We ran PET-OMat-S (machine-learned potential) on orthorhombic TiTaO₄ (Cmmm, no. 65) and found that its average volume per atom is 11 Å3/atom.

We ran rev-vdW-DF2 on Sn2PtSe6 (P-3m1) (at 6 GPa) and found that its average volume per atom is 22 Å3/atom.

We ran PBE+U on orthorhombic GdYFe₂O₆ (Pmc2₁, no. 26) and found that its average volume per atom is 12 Å3/atom.

When rhombohedral SbAlPAs (R3m, no. 160) is calculated with PBE, the average volume per atom is 27 Å3/atom.

We ran PBE on cubic thallium lead triiodide (Pm-3m, no. 221) and found that its average volume per atom is 51 Å3/atom. Experimentally, TlPbI3 (Cmcm) has a volume of 40.81 Å³/atom (diffraction).

When monoclinic AlB₇N₆P₂ (Pm, no. 6) (at 0.5 GPa) is calculated with GFN1-xTB (tight binding), the average volume per atom is 11 Å3/atom.

We ran Stillinger-Weber (force field) on CdZnSeTe (R3m) (+1.5% uniaxial strain along [1-100]) and found that its average volume per atom is 28 Å3/atom.

We ran PBE on orthorhombic Cd₃SeTe₂ (C222, no. 21) (-1.5% equibiaxial strain in (100)) and found that its average volume per atom is 30 Å3/atom.

When YLuO3 (P-3m1) is calculated with PET-MAD-S 1.6 (machine-learned potential), the average volume per atom is 13 Å3/atom.

When layered LiMoO₂ (R-3m, no. 166) is calculated with PBEsol, the average volume per atom is 9 Å3/atom.

We ran MACE-MPA-0 (machine-learned potential) on V5P4Br4 (Cm) (+2% biaxial strain in the (001) plane) and found that its average volume per atom is 21 Å3/atom.

When orthorhombic Ti₂CoNiGe₂ (Pmn2₁, no. 31) (+1.2% equibiaxial strain in (001)) is calculated with PET-OMat-S (machine-learned potential), the average volume per atom is 14 Å3/atom.

We ran PBEsol on HgMnSSe (Cm) and found that its average volume per atom is 24 Å3/atom.

We ran GFN1-xTB (tight binding) on trigonal InAl₂P₃ (P3m1, no. 156) (-2.4% equibiaxial strain in (0001)) and found that its average volume per atom is 22 Å3/atom.

When monoclinic MnFe₄Co₃ (Pm, no. 6) (-1% [001] uniaxial strain) is calculated with MEAM (force field), the average volume per atom is 12 Å3/atom.

When monoclinic Ga₂AlP₃ (Cc, no. 9) (+0.75% [001] uniaxial strain) is calculated with GFN1-xTB (tight binding), the average volume per atom is 22 Å3/atom.

We ran GFN1-xTB (tight binding) on osbornite (titanium(III) nitride) (+2% equibiaxial strain in (110)) and found that its average volume per atom is 9 Å3/atom. Measurements on unstrained TiN (Fm-3m) find a volume of 9.49 Å³/atom (diffraction).

When cubic double perovskite MgSr₂TeO₆ is calculated with PBEsol, the average volume per atom is 12 Å3/atom.

When trigonal TaWCrC (P-3m1, no. 164) (+1.2% [0001] uniaxial strain) is calculated with PET-MAD-S 1.6 (machine-learned potential), the average volume per atom is 13 Å3/atom.

When rhombohedral Y₂SrTiO₆ (R32, no. 155) (at 4 GPa) is calculated with PBEsol, the average volume per atom is 14 Å3/atom.

We ran PBE+U on orthorhombic BaAgNi₂F₇ (Imma, no. 74) and found that its average volume per atom is 15 Å3/atom.

When Ca2N (R-3m) (at 4.5 GPa) is calculated with MS2, the average volume per atom is 22 Å3/atom. As measured, Ca2N (R-3m) at ambient pressure has a volume of 24.02 Å³/atom (298 K, diffraction).

We ran PBE+D4 on tetragonal In₂Cd (I4/mmm, no. 139) and found that its average volume per atom is 25 Å3/atom.

When In2PSb (P3m1) is calculated with PBE+D3(BJ), the average volume per atom is 30 Å3/atom.